PBEsol run on B4P2NSb in P-4m2, #115 finished: volume = 11.4 A^3/atom
HSE06 run on Y3LuO6 in P3m1, #156 finished: calculated density = 6.720 g/cm3, average nearest-neighbour interatomic distance = 2.252 Å, length of lattice vector a = 3.628 Å, lattice parameter c = 11.65 Å, mean first-shell distance at the Y site = 2.328 Å
r2SCAN+D3(BJ) run on GaS in R-3m, -1.5% uniaxial strain along [0001] finished: total energy per atom referenced to zero strain = 0.947 meV/atom, applied uniaxial stress (σ > 0 for tension) = -0.713 GPa
PET-OMat-S (machine-learned potential) run on alpha-ZnP2 in P43212, #96, (001) biaxial strain, ε = +2% finished: total energy per atom referenced to zero strain = 6.439 meV/atom, half-trace of the in-plane stress tensor (compression negative) = 2.499 GPa
HSE06 run on NbMoCuAl3 in R3m, #160 finished: volume = 14.4 A^3/atom
PET-MAD-S 1.6 (machine-learned potential) run on AgBr in P42/mnm (remark: doubtful: it relaxed to a cell whose proportions differ from the given one's by over 8%) finished: ΔE_f = -0.51 eV per atom [experiment: AgBr (rock-salt, Fm-3m): formation enthalpy -100.6 kJ/mol, or -0.5213 eV/atom (298 K)]
r²SCAN run on PtTe in Cmcm, #63 finished: electron-phonon coupling parameter = 0.375, mean free path of electrons at 300 K = 11.46 nm
PBEsol run on La2O3 in R-3, #148 (remark: without LO-TO splitting) finished: ω_max(Γ) = 537 cm-1 [experiment: La2O3 (P-3m1): highest zone-centre phonon 408 cm⁻¹ (single crystal, Raman spectroscopy)]
rVV10 run on CaMgIn2I6 in Pm, #6 finished: ΔE_f = -1.29 eV per atom
HISS run on MgAg2SiTe4 in I-4, #82 finished: elastic-constant Debye temperature T_D = 183.2 K
SevenNet-0 (machine-learned potential) run on SrO2 in Pa-3, #205 finished: lowest zone-center optical phonon frequency (negative if imaginary) = 68.36 cm-1
PBEsol run on Ni5AuSn6 in R-3, #148 finished: volume = 17.6 A^3/atom
r²SCAN run on YZn2Ga2 in I4/mmm, at 1.5 GPa finished: volume = 17.6 A^3/atom
PBEsol run on IrPt2Sn in P4/mmm, #123 finished: lowest zone-center optical phonon frequency (negative if imaginary) = 96.99 cm-1
HISS run on ZrWTi2Si4 in Pm, #6 finished: average DOS within approximately ±0.2 eV of the Fermi level = 0.354 states/eV per atom
r²SCAN run on Li2SnGeSe3S in Cm, #8 finished: volume = 24.2 A^3/atom
TM run on MgGa2Se4 in P-42m, #111 finished: hole eff. mass (directional harmonic avg.) = 0.831 m_0
Stillinger-Weber (force field) run on Cd2Hg2SeS2Te in Pm, -2% uniaxial strain along [010] (remark: without LO-TO splitting) finished: ω_max(Γ) = 356 cm-1
HSE06 run on Mg4STe3 in Cm, #8, (001) biaxial strain, ε = +1% finished: calculated band gap = 2.73 eV
LDA run on TiIr3 in P63/mmc, #194 finished: calculated band gap = 0.00 eV
PBEsol run on Ti4Cr in I4/m, #87, (001) biaxial strain, ε = -3% finished: volume = 14.8 A^3/atom
LDA run on Y6P3TeSe2 in C2/m, #12, keeping the Sc6P3TeSe2 lattice finished: average DOS within approximately ±0.4 eV of the Fermi level = 0.302 states/eV per atom
LDA+SOC run on Ca3At2I4 in P-1, #2 (remark: doubtful: it includes the strain energy of another functional's geometry) finished: ΔE_f = -1.71 eV per atom
PBEsol run on NiPdP in P-62m (remark: doubtful: it relaxed to a cell whose proportions differ from the given one's by over 8%) finished: average DOS within approximately ±0.2 eV of the Fermi level = 0.649 states/eV per atom